When Tl2Cu2SnS4 in Ibam is calculated with r2SCAN+rVV10, the bulk modulus is 42 GPa.
We ran DFT (r2SCAN) on CaGd₄O₇ in P-1, #2 and found that its shear modulus is 51 GPa and its Young's modulus of elasticity is 136 GPa.
When rocksalt mercuric telluride in Fm-3m, #225 is calculated with r2SCAN+rVV10, the bulk modulus is 59 GPa. As measured, HgTe (cubic ZnS type, F-43m) has a bulk modulus of 44 GPa (mean cation polyhedral modulus, equals crystal's by symmetry).
We ran DFT (r2SCAN) on Cu₅GePt₂ in Pbam, #55 and found that its atomic volume is 12.9 Å3/atom.
We ran the study of a defect (r2SCAN+rVV10, against HSE06's band edges) on copper at an interstitial site (Cuᵢ) in CdHg₂STe₂ in Cmc2₁, #36 and found that its defect formation energy E_f (E_F at midgap, most favorable chemical potentials) is 0.42 eV and its interstitial formation energy at mid-gap (elemental reference) is 0.42 eV.
When nitrogen at an interstitial site (Nᵢ) in Ba₂O₅Y₂ in C2/m, #12 is calculated with r2SCAN, against HSE06's band edges, the E_C − E_D is 2.59 eV, the acceptor level above the VBM is 2.15 eV and the depth of the defect's deepest level from the nearer band edge is 2.15 eV.
When the (103) surface of Sc4Ni3Ru in P4/mmm (no spin) is calculated with DFT (r2SCAN), the surface energy σ is 1.70 J/m².
We ran r2SCANh on Sr7SnNb16O32 in Cm and found that its calculated E_gap is 1.02 eV.
We ran DFT (r2SCAN) on YbO in Fm-3m and found that its D_calc is 11.56 g/cc, its energy above the lowest-energy combination of other phases is -152 meV atom⁻¹ and its cohesive energy per atom is 5.61 eV/atom.
We ran DFT (r2SCAN) on AgNbRb₂S₄ in Fddd, #70 and found that its calculated direct band gap is 2.50 eV.
We ran DFT (r2SCAN) on C14 YMg2 in P63/mmc and found that its atomic volume is 26.1 Å3/atom. In the lab, it shows a volume of 25.47 Å³/atom (diffraction).
When interstitial Mg in BiScO3 in C2/c is calculated with the study of a defect (r2SCAN, against HSE06's band edges), the defect formation energy E_f (E_F at midgap, most favorable chemical potentials) is 2.38 eV and the interstitial formation energy at mid-gap (elemental reference) is -1.43 eV.
We ran r2SCAN+rVV10 on CuC₆O₄N₆H₄ in P2₁/c, #14 and found that its calculated E_gap is 1.88 eV.
When scheelite calcium tungsten oxide is calculated with an estimate of Ce³⁺'s light (r2SCAN+U ΔSCF and a learned potential's force constants), the estimated Ce³⁺ Stokes shift is 0.46 eV and the est. emission FWHM per band (Ce³⁺ doublet, 300 K) is 300 meV.
When Ag₂STe₂ in C2/m, #12 is calculated with r2SCAN+rVV10, the bulk modulus is 52 GPa.
We ran DFT (r2SCAN) on ordered Ni₃Ge₀.₅Si₀.₅ in P4/mmm, #123 and found that its formation enthalpy is -0.34 eV/atom.
We ran DFT (r2SCAN) on CuPt-ordered Ga₀.₅Al₀.₅As and found that its algebraically smallest principal piezoelectric strain constant under a polar-axis field is -0.7 pC/N, its maximum thickness-shear electromechanical coupling coefficient k² is 0.4 %, its largest transverse piezoelectric stress coefficient e31,f of a film clamped in plane is 0.16 C m⁻² and its maximum piezoelectric energy-harvesting FOM (e31,f)²/(ε_0ε_r) is 0.2 GPa.
We ran DFT (r2SCAN) on ZrTi2C2 in R-3m and found that its γ (most stable face and termination) is 1.70 J/m² and its work function of the most stable termination of the lowest-energy surface is 4.49 eV.
When Co₅Ti₃ in Cmmm, #65 is calculated with DFT (r2SCAN), the D_calc is 7.23 g/cc, the energy above the lowest-energy combination of other phases is 28 meV atom⁻¹, the cohesive energy per atom is 4.99 eV/atom and the D(E_F) is 0.45 per eV per atom.
When the CaCrNbO₆Sr(001) surface in Pc, #7 is calculated with DFT (r2SCAN), the surface energy σ is 1.34 J/m².
We ran DFT (r2SCAN) on the AgCdSb(100) surface in F-43m, #216 and found that its work function φ is 4.65 eV.
When Co₂Mo₃N in P4₁32, #213 is calculated with DFT (r2SCAN), the magnetic moment per atom is 0.50 μB per atom.
When C₆Ti₅W in C2/m, #12 is calculated with DFT (r2SCAN), the F adsorption energy (r2SCAN) is -0.772 eV.
When NaLuCl4 in Pbcn is calculated with PBEsol, at the ground state's structure, the estimated energy of the trivalent cerium 5d state below the bottom of the conduction band is 1.52 eV.
We ran r2SCAN+rVV10 on half-Heusler GeInLi and found that its shear modulus is 42 GPa and its Young's modulus of elasticity is 100 GPa.
We ran DFT (r2SCAN) on B₄Ta₃Zr in Pmm2, #25 and found that its magnetic moment per atom is 0.00 μB per atom.
We ran DFT (r2SCAN) on InAlP2 in P-4m2 and found that its formation enthalpy is -0.55 eV/atom.
We ran DFT (r2SCAN) on N₄O₃Si₃Y₂ melilite and found that its formation enthalpy is -2.33 eV/atom.
When SrGeTeO6 in P312 is calculated with LAK, the calculated minimum direct gap minus fundamental gap with the LAK functional is 0.21 eV.
We ran DFT (r2SCAN) on the CNTh₂(10-14) surface in R-3m, #166 and found that its O adsorption energy (r2SCAN) is -1.744 eV.
We ran DFT (r2SCAN) on the vanadium antimonate(301) surface in I4₁md, #109 and found that its surface energy σ is 1.01 J/m².
When Si2Se in Cmcm is calculated with r2SCANh, the atomic volume is 23.6 Å3/atom.